CuGaBr<sub>4</sub> [C2/m] | LDA | volume per atom: 22.6 Å^3/atom
InBSF<sub>4</sub> [F-43m] | r²SCAN | density of states within about 0.2 eV of the Fermi energy: 0.052 states/eV per atom
ferrous fluoride (FeF<sub>2</sub>) [P4<sub>2</sub>/mnm] | PBE+U | volume per atom: 12.8 Å^3/atom; vs experimental value: volume 12.16 Å³/atom (diffraction)
KLiH2O2 [C2] | PBE+D3(BJ) | lowest optical phonon frequency at Γ (imaginary shown as negative): -168.9 cm^-1
GeSi<sub>3</sub> [P2/m], (001)-plane biaxial strain: +2.4%, cell clamped out of plane | PBEsol | strain energy per atom: 15.26 meV/atom | average in-plane stress (σ<sub>xx</sub> + σ<sub>yy</sub>)/2 (tensile > 0): 4.739 GPa
WSeTe [Pm] | PBE+D3(BJ) | heat of formation: -0.25 eV per atom
YSc<sub>2</sub>Al<sub>2</sub>N<sub>5</sub> [R-3m] | r²SCAN | heat of formation: -1.69 eV per atom
8H-carborundum, (0001)-plane biaxial strain: +3%, cell clamped out of plane | GFN1-xTB (tight binding) | theoretical minimum direct band gap: 2.825 eV; vs experimental value: unstrained SiC (3C, F-43m): smallest direct gap 5.8 eV (X5v-X1c critical point transition, assigned with band calculation, reflectivity)
FeNi<sub>3</sub>AgAl<sub>3</sub> [P4mm] | WC | density of states within about 0.2 eV of the Fermi energy: 0.627 states/eV per atom
TbYAl<sub>4</sub> [P6/mmm], biaxially strained by -1.2% in the (11-20) plane | MACE-MPA-0 (machine-learned potential) | strain energy per atom: 3.193 meV/atom | average in-plane stress (σ<sub>xx</sub> + σ<sub>yy</sub>)/2 (tensile > 0): -2.106 GPa
BaGaGeH [P3m1] | PBE | bulk elastic modulus: 41 GPa
PbCdSe<sub>2</sub> [Pmn2<sub>1</sub>] | PET-MAD-S 1.6 (machine-learned potential) | heat of formation: -0.66 eV per atom
CoNiAl<sub>2</sub> [P4/mmm], at 3 gigapascals | PBEsol | density of states within about 0.2 eV of the Fermi energy: 0.543 states/eV per atom | average electron speed at the Fermi level: 3.884 10⁵ m/s
Ba<sub>2</sub>Ag<sub>2</sub>PAs [P-6m2] | PBEsol | heat of formation: -0.79 eV per atom
2H-tungsten(IV) selenide [P6<sub>3</sub>/mmc], ε_[1-100] = +1.6%, uniaxial | vdW-DF-cx (remark: without LO-TO splitting) | highest optical phonon frequency at Γ: 302 cm^-1; vs experimental value: unstrained WSe2 (P63/mmc): highest zone-centre phonon 310 cm⁻¹ (resonant Raman scattering)
PbGeCSi [R3m], at 16 gigapascals | revPBE | density of states within about 0.2 eV of the Fermi energy: 0.321 states/eV per atom | average electron speed at the Fermi level: 10.36 10⁵ m/s